{"formula": "CdCl2-type CoCl2", "sg": "R-3m", "xc": "optB88-vdW", "volume [Å³ per atom]": 20.5, "experiment": "volume 21.09 Å³/atom (diffraction)"}
{"formula": "C₁₄H₁₈Ag₂Cl₄N₂", "sg": "C2/m", "xc": "rVV10", "volume [Å³ per atom]": 11.1}
{"formula": "CoErC", "sg": "P4₂/mmc", "case": "+0.8% [100] uniaxial strain", "xc": "GGA-PBEsol", "volume [Å³ per atom]": 14.3}
{"formula": "Cr₄Mo₂V₃", "sg": "P3̄m1", "case": "P = 15 GPa", "xc": "BEEF-vdW", "volume [Å³ per atom]": 12.4}